crystal & symmetry & system & theory & average volume per atom [Å³/atom] & experiment \\
\hline
LiGaS₂ & P4̄m2 & - & rSCAN & 19.6 & LiGaS2 (Pna21): volume = 19.90 Å³/atom (diffraction) \\
ordered Sn₀.₅Ge₀.₅ & P3̄m1 & at p = 2 GPa & r2SCAN+SOC & 28.0 & - \\
CaIrPtO₆ & P312 & - & r2SCAN & 12.9 & - \\
Sr₂SnPbSi & Pm & biaxially strained by -2.4% in the (010) plane & PBEsol & 29.0 & - \\